DFT results

half-Heusler ZnNiSb (331) surface, without spin polarization by DFT (PBEsol) => surface energy per unit area 1.1 J m⁻²
NiSc2As (space group Amm2) by r2SCAN+rVV10 => magnetic moment per atom 0.0 μB/atom
Ba2CrNbO6 (space group P63/mmc) by r2SCAN+U => Λ50 (r2SCAN+U phonon BTE, 300 K) 78.1 nm, four-phonon scattering fraction for heat-carrying modes at 300 K from the Boltzmann transport equation with r2SCAN+U 4.6 %
Zr3InN2 (space group P6_3/mmc) by r2SCAN meta-GGA => ρph(300 K) along the best-conducting direction (r2SCAN, SOC-corrected where applicable) 87.97 micro-ohm cm
zircon-type VLuO4 (space group I4_1/amd) by r2SCANh (remark: without LO-TO splitting) => highest phonon wavenumber at q = 0 (without LO–TO splitting) 942 cm^-1; vs experiment: highest zone-centre phonon = 899 cm⁻¹ (Raman)
Mo2TeSe3 (space group P3m1) by rev-vdW-DF2 => ΔEf -0.6 eV per atom
ZrCu2Ba2S5 (space group C2/m) by HSE06 hybrid DFT => magnetic moment per atom 0.0 μB/atom
HfSc2O5 (space group Cmc2_1) by r2SCAN meta-GGA => ΔEf -3.8 eV per atom
TiAs (space group P63/mmc) by r2SCAN meta-GGA => Fermi velocity 3.05 10⁵ m/s, plasma frequency ωp along a 2.78 eV, plasma energy along the b direction 2.78 eV, Drude plasma frequency for E ∥ c 2.09 eV
Sc4TaN5 (space group P63/mmc) by r2SCAN meta-GGA => cell volume per atom 11 Å³/atom
ThCe2CaN4 (010) surface (space group Cmmm) by r2SCAN meta-GGA => surface energy per unit area 0.8 J m⁻²
Ir2Ho2Si (110) surface (space group C2/c) by r2SCAN meta-GGA => work function 2.8 eV
Mo2W3Nb4 (space group P-3m1) by r2SCAN meta-GGA => ΔEf -0.1 eV per atom
(CH3NH3)2CdBr4 (space group Cmce) by HSE06+D3 => cell volume per atom 14 Å³/atom
SnLi2S3 (space group Cc) by r2SCAN+rVV10 => shear modulus of elasticity 15 GPa, Young modulus 41 GPa
Ru3Ta (space group P-6m2) by r2SCAN meta-GGA => spectral width of the hyperbolic region 0.00 eV, chroma √(a*² + b*²) 2, lightness in CIE L*a*b* colour space 87.1, a* (CIE 1976 L*a*b*) -1, yellowness (b*) -2, minimum plasma energy over polarizations 4.20 eV
SnTe2 (space group P-3m1) by r2SCAN meta-GGA => bulk elastic modulus 20 GPa
Tc2Si (space group Pnma), spin-orbit: if heavy by anisotropic Eliashberg theory in r2SCAN => superconducting transition temperature from anisotropic Eliashberg theory in r2SCAN, including any correction for spin-orbit coupling 7.5 K
Sc2Cu17 (space group R-3m), (01-11) surface by r2SCAN meta-GGA => surface energy per unit area 1.6 J m⁻²
TlNa (space group Cmcm) by r2SCAN meta-GGA => spectral width of the hyperbolic region 0.00 eV, chroma √(a*² + b*²) 7, lightness in CIE L*a*b* colour space 87, a* (CIE 1976 L*a*b*) 2, yellowness (b*) 6, minimum plasma energy over polarizations 3.10 eV
Cu2GeTeS2 (space group Imm2) by r2SCAN+rVV10 => shear modulus of elasticity 33 GPa, Young modulus 86 GPa
FeCaOSe (space group Pnma) by r2SCANh => ΔEf -2.0 eV per atom
W2CuLi2O8 (space group P-1) by r2SCAN+U => ρ_calc 6.84 g cm⁻³, energy relative to competing phases -6 meV per atom
In4Mg7La3 (space group C2/m) by r2SCAN+rVV10 => magnetic moment per atom 0.0 μB/atom